DFT results

Sr3Ru2O7 in I4/mmm, -2% biaxial strain in the (110) plane; DFT-r2SCAN; volume: 12.8 Å³/atom [experiment: unstrained Sr3Ru2O7 (I4/mmm): volume 12.96 Å³/atom (diffraction)]
NiAgSn₆ in R3̄, no. 148; DFT-r2SCAN; volume: 24.3 Å³/atom
tetragonal barium iron arsenide; DFT-PBE; volume: 20.2 Å³/atom [experiment: volume 20.43 Å³/atom (293 K, diffraction)]
Be₂SnGeSb₄ in I4̄, no. 82; DFT-r2SCAN; volume: 26.9 Å³/atom
In₄Al₃Sb₇ in R3m, no. 160, R3m order with 43% unlike pairs; DFT-HSE06; volume: 32.5 Å³/atom
Ga₂AlNAs₂ in P3̄m1, no. 164; WC; volume: 15.5 Å³/atom
BaGa₂Se₄ in Cccm, no. 66, +0.75% biaxial strain in the (010) plane; DFT-PBEsol; volume: 28.4 Å³/atom
Au₄Si₂TeSe₅ in Cm, no. 8; DFT-PBEsol; volume: 25.4 Å³/atom
Ru₂Cu₇Al₃ in I4̄m2, no. 119; DFT-PBEsol; volume: 12.3 Å³/atom
Ta2TiO6 in C2/m, C2/m order with 33% unlike pairs; DFT-r2SCAN; volume: 11.4 Å³/atom
NpRh₂Ge₂ in I4/mmm, no. 139, +4.5% uniaxial strain along [001]; DFT (LDA); volume: 16.9 Å³/atom
BaAg₂GeSe₂Te₂ in Fmm2, no. 42; DFT-PBEsol; volume: 28.4 Å³/atom